Computed values

## SiI2Br (C2/m)
HSE results
computed E_g^dir: 4.11 eV

## nickelskutterudite (NiAs3) (Im-3), (100) surface, no spin
r²SCAN results
surface energy per unit area: 0.63 J m-2

## Mg5Te4S (Immm)
derived from diffusion Monte Carlo on cohesion (with LDA's fixed nodes) and from the RPA on formation and cohesion (on r2SCAN's orbitals) results
cohesive energy missed by the RPA: 0.17 eV/atom

## Sc3GeS2 (Immm)
the RPA on formation and cohesion (on r2SCAN's orbitals) results
RPA cohesive energy: 5.22 eV/atom
formation energy E_f at the RPA level: -1.69 eV/atom

## orthorhombic magnesium germanium nitride (Pna21)
HSE results
computed electronic band gap: 4.14 eV
experiment: MgGeN2 (Pna21): band gap = 4.28 eV (film, optical transmittance)

## Ni7Hf3 (P-1)
r²SCAN results
total magnetic moment per atom: 0.00 μB per atom

## CsCl-type AlSc, (210) surface plane
r²SCAN results
surface energy per unit area: 1.56 J m-2

## AlMnLiF6 (P321)
r2SCAN+rVV10 results
cell volume per atom: 10.6 Å3/atom

## ZnCu2GeTeS3 (Cm)
HSE results
computed E_g^dir: 1.13 eV
computed E_g^SOC: 1.11 eV

## Ti5Fe3 (Immm), (011) surface
r²SCAN results
electron work function: 4.00 eV

## GdVO4 (I41/amd)
r²SCAN results
density: 5.48 g/cm^3
energy above the convex hull of competing phases: -211 meV atom⁻¹
atomization energy per atom: 6.59 eV/atom
experiment: density = 5.48 g/cm³ (zircon, single crystal)

## Cr8O21 (P-1)
r2SCAN+U results
bulk modulus: 29 GPa

## CaSbO2Cl (P21/m), (10-1) surface plane
r2SCAN+rVV10 results
surface energy per unit area: 0.44 J m-2

## In2Co3Ge2 (Immm), (011) surface plane
r²SCAN results
electron work function: 4.44 eV

## CeSrH4 (P4/mmm)
r²SCAN results
ΔH_f: -0.63 eV/atom

## Ta4N5 (I4/m)
r²SCAN results
cell volume per atom: 11.2 Å3/atom

## Ba3P6O6N8 (P-3)
HSE results
computed E_g^dir: 6.13 eV

## strontium hydroxide (Pnma)
r²SCAN results
bulk modulus: 43 GPa

## Sm2BaTe4 (Pnma)
r2SCAN+rVV10 results
cell volume per atom: 36.5 Å3/atom
experiment: volume = 36.07 Å³/atom (diffraction)

## Co2Ni5 (C2/m), double counting: fixed, bands: r2scan, kelvin: 600
r2SCAN+DMFT at 600 K with a fixed double counting results
magnetic-ion PDOS normalized to the total DOS at the poorer DMFT gap edge (0 when the gap is absent or determined by a wide band): 0.00 %

## TaTi3N (Pm-3m)
PBEsol+DMFT at 600 K with a fixed double counting results
magnetic-ion PDOS normalized to the total DOS at the poorer DMFT gap edge (0 when the gap is absent or determined by a wide band): 0.00 %

## CrOF (Pmn21)
HSE06+D3 results
maximum local moment m_max: 2.34 μ_B
spontaneous magnetization: 0.00 T
energy of the lowest non-ferromagnetic order relative to the ferromagnetic state: -12 meV per magnetic atom

## Al3Fe8 (R-3m)
r²SCAN results
density: 6.58 g/cm^3
energy above the convex hull of competing phases: 25 meV atom⁻¹
atomization energy per atom: 4.55 eV/atom
D(E_F): 0.72 per eV per atom

## Ga2SiTe (I-42d)
evGW0 results
computed electronic band gap: 1.66 eV